| crystal | symmetry | case | method | result | experimental value |
|---|---|---|---|---|---|
| trigonal Te | P3121 | +2% biaxial strain in the (0001) plane | PBE+D3(BJ) | unit-cell parameter a 4.396 Å; unit-cell parameter c 5.884 Å; density 6.455 g/cm^3; average nearest-neighbour interatomic distance 2.908 Å; minimum first-shell distance around Te 2.908 Å; longest Te bond length in the first coordination shell 2.908 Å | unstrained Te (hexagonal A8, P3121): a = 4.457, c = 5.926 Å; unstrained Te (hexagonal-rhombohedral, metallic, P3121): density = 6.24 g/cm³ |
| monoclinic PtAu2NiSi4 | Pm | - | r2SCAN+rVV10 | atomic volume 16.1 Å³/atom | - |
| orthorhombic GaAl2BAs4 | Pmm2 | - | DFT-LDA | atomic volume 19.9 Å³/atom | - |
| LaAu | Cmcm | +6.75% shear strain between [100] and [001] | revTPSS | density of states N(E) averaged over approximately E_F ± 0.2 eV 0.764 states/eV per atom; average Fermi velocity 4.250 10⁵ m/s | - |
| beta′-AgZn | - | - | DFT (PBE) | density of states N(E) averaged over approximately E_F ± 0.2 eV 0.253 states/eV per atom; average Fermi velocity 14.44 10⁵ m/s | - |
| EuGaSn | Cmcm | - | PBE+U | largest on-site spin moment 6.750 μB | - |
| HfZrSe4 | R-3m | - | optB88-vdW | density of states N(E) averaged over approximately E_F ± 0.2 eV 0.339 states/eV per atom | - |
| hexagonal Ru9Rh | P-6m2 | -2% biaxial strain parallel to (0001) | r2SCAN meta-GGA | atomic volume 13.2 Å³/atom | - |
| orthorhombic sodium lanthanum titanate (NaLaTi2O6) | Amm2 | -2.4% biaxial strain parallel to (010) | DFT (PBE) | computed direct gap E_g,dir 2.045 eV | - |
| Zr2TiNbC2Si2 | Pmm2 | - | DFT (PBEsol) | atomic volume 15.0 Å³/atom | - |
| L12 AuCu3 | - | +1.6% biaxial strain parallel to (001) | DFT (PBE) | atomic volume 13.7 Å³/atom | unstrained AuCu3 (Pm-3m): volume = 13.08 Å³/atom (diffraction) |
| rhombohedral NaPt2S3 | R-3m | - | HSE06@PBE | computed VBM–CBM gap 1.87 eV | - |